We ran Boltzmann equation in r²SCAN, with Zn's mass set to 24.3 on ZnMg2O3 [Immm] (temperature: 300, grain: 20, mass of: Zn, mass: 24.3) and found that its wave-like tunneling fraction of the lattice thermal conductivity at 300 K from the Boltzmann transport equation in r2SCAN with the mass of one element altered is 2.74 %, its relative weight of four-phonon processes in the scattering of heat-conducting phonons at 300 K after changing the mass of one atomic species (r2SCAN Boltzmann transport) is 11.2 %, its mean free path above which phonons carry half of the heat at 300 K (Boltzmann transport equation, r²SCAN, altered mass for one element) is 44.6 nm, its κph,a (300 K, r2SCAN BTE, modified mass for one atomic species) is 32.64 W/m·K, its κL along b at 300 K (r2SCAN, phonon BTE, modified mass for one element) is 28.61 W/m·K and its r²SCAN Boltzmann transport lattice thermal conductivity κ_lat along c at 300 K with an artificial mass for one element is 27.70 W/m·K.
We ran r2SCAN on VO [P63/mmc] and found that its net spin moment is 0.00 Bohr magnetons per atom.
When Fe9O10 [P-1] is calculated with r²SCAN+U (remark: without LO-TO splitting), the highest optical phonon frequency at Γ is 547 cm⁻¹.
When BiSiSe3 [R-3] (temperature: 600, bands: hse06, carriers: electrons, doping: 19) is calculated with strained cells' levels (r²SCAN, without spin-orbit coupling), the conduction-band deformation potential is 4.6 eV.
We ran r²SCAN+DMFT at 600 K with a fixed double counting on oP10-iron tetraboride (double counting: fixed, bands: r2scan, kelvin: 600, wavelength: 5000) and found that its paramagnetic gap from the DMFT optics calculation is 0.0 eV, its R(5000 nm) from DMFT is 86 %, its absorption coefficient at a wavelength of 5000 nm from dynamical mean-field theory is 27.6 per μm, its conductivity spectral weight from 0 to 0.5 eV in DMFT, normalised to its band-theory value is 101 %, its solar absorptance αs of a planar surface (DMFT) is 57 % and its light transmittance τv (metal film, thickness 10 nm, DMFT) is 31 %. As measured, FeB4 (Pnnm) has a band gap of 0 eV (a metal, no gap).
We ran r2SCAN on the (110) orthorhombic strontium tin oxide surface [Pnma] and found that its γ_surf is 1.34 J/m2.
We ran HSE06, with r²SCAN's spin-orbit correction on CdZn2Ge3As2P4 [Fdd2] and found that its calculated photodiode Eg is 1.53 eV.
When the (010) Cu4BaTlSe4 surface [Cmmm] is calculated with r2SCAN, the electron work function is 2.62 eV.